Calculated properties

gallium(III) phosphide (1.5 GPa) was studied in GW (G₀W₀@PBEsol), where its calculated energy band gap equals 2.02 eV. In experiments on GaP (zincblende, F-43m) at ambient pressure, the band gap is 2.27 eV (300 K). tetragonal scandium orthophosphate [I4_1/amd] (in the unit cell of YPO4) was studied in hybrid DFT (HSE06), where its calculated energy band gap equals 6.02 eV. Experiment gives unstrained ScPO4 (I41/amd) an optical gap of 7.0 eV (single crystal, excitonic). Al2BAs3 [I-4m2] was studied in GW (G₀W₀@PBE), where its calculated energy band gap equals 1.47 eV. Within DFT (LDA), rock salt rubidium bromide is found to have a calculated energy band gap of 4.18 eV. In experiments on it, the band gap is 7.2 eV (NaCl structure).